InGaAs2 in P3m1, -0.8% biaxial strain in the (0001) plane | GGA-PBEsol | volume per atom: 25.1 Å3/atom
RuIr<sub>2</sub>NbO<sub>8</sub> (ruthenium iridium niobium oxide) in No. 35, -1.6% [001] uniaxial strain | MACE-MPA-0 (machine-learned potential) | volume per atom: 11.4 Å3/atom
ordered Mg<sub>0.5</sub>Zn<sub>0.5</sub>O in No. 160, -2.4% (0001) biaxial strain | RPBE | volume per atom: 12.3 Å3/atom
rocksalt yttrium arsenide | MACE-MPA-0 (machine-learned potential) | volume per atom: 24.9 Å3/atom [experimental value: volume = 24.21 Å³/atom (diffraction)]
spinel hafnium(IV) nitride | WC | volume per atom: 13.1 Å3/atom [experimental value: Hf3N4 (I-43d): volume = 10.75 Å³/atom (diffraction)]
hafnium germanate in No. 115 | BLYP | volume per atom: 11.5 Å3/atom [experimental value: HfGeO4 (I41/a): volume = 10.34 Å³/atom (diffraction)]
ordered Si<sub>0.5</sub>Sn<sub>0.5</sub> in No. 8, -2% [010] uniaxial strain | GFN1-xTB (tight binding) | volume per atom: 26.6 Å3/atom
Zn<sub>3</sub>InScO<sub>6</sub> (zinc indium scandium oxide) in No. 160 | MACE-MPA-0+D3(BJ) (machine-learned potential) | volume per atom: 12.7 Å3/atom
Mg2O8SSe in Amm2, #38 | GGA-PBEsol | volume per atom: 11.7 Å3/atom
Ta<sub>4</sub>C<sub>3</sub>N in No. 42 | MACE-MPA-0 (machine-learned potential) | volume per atom: 11.5 Å3/atom
ordered W<sub>0.25</sub>Mo<sub>0.75</sub> in No. 12, ordered Immm structure | GGA-PBE | volume per atom: 15.8 Å3/atom
ordered Al<sub>0.375</sub>Ga<sub>0.625</sub>N in No. 25 | rev-vdW-DF2 | volume per atom: 13.1 Å3/atom
Mn<sub>3</sub>Ni<sub>3</sub>Cd<sub>2</sub>C<sub>2</sub> (manganese nickel cadmium carbide) in No. 99 | PET-OMat-S (machine-learned potential) | volume per atom: 11.9 Å3/atom
Sr<sub>2</sub>SbF in No. 123 | SevenNet-0 (machine-learned potential) | volume per atom: 30.0 Å3/atom
CuAu-ordered GaAs<sub>0.5</sub>Sb<sub>0.5</sub> | DFT-LDA | volume per atom: 25.0 Å3/atom
TaVCN in P3m1 | r²SCAN | volume per atom: 10.2 Å3/atom
BaCaNb<sub>2</sub>O<sub>6</sub> (barium calcium niobium oxide) in No. 123 | GGA-PBE | volume per atom: 13.5 Å3/atom
γ-tellurium dioxide, +1.5% (001) biaxial strain | GGA-PBE | volume per atom: 17.2 Å3/atom [experimental value: unstrained TeO2 (P212121): volume = 15.23 Å³/atom (diffraction)]
ordered Ge<sub>0.125</sub>Si<sub>0.875</sub> in No. 6 | GFN1-xTB (tight binding) | volume per atom: 22.3 Å3/atom
BaSrHfTiO<sub>6</sub> in No. 47, -1% (100) biaxial strain | PET-OMAD-S (machine-learned potential) | volume per atom: 12.9 Å3/atom
SrTaNb<sub>2</sub>O<sub>6</sub> (strontium tantalum niobium oxide) in No. 38, -3% (100) biaxial strain | DFT-LDA | volume per atom: 11.9 Å3/atom
KSrCO<sub>3</sub>F in No. 187 | r²SCAN | volume per atom: 16.0 Å3/atom [experimental value: volume = 16.07 Å³/atom (293 K, diffraction)]
VMo<sub>2</sub>Si<sub>6</sub> (vanadium molybdenum silicide) in No. 69, -1.5% (100) biaxial strain | GGA-PBE | volume per atom: 13.0 Å3/atom
InAuSb2 in C2/m | GGA-PBE | volume per atom: 25.5 Å3/atom